Simulation summary

DFT-r2SCAN predicts that Pt3Co in C2/m, No. 12 has a cell volume per atom of 14.5 Å³ per atom. In experiments on Pt3Co (Pm-3m), the volume is 14.06 Å³/atom (diffraction).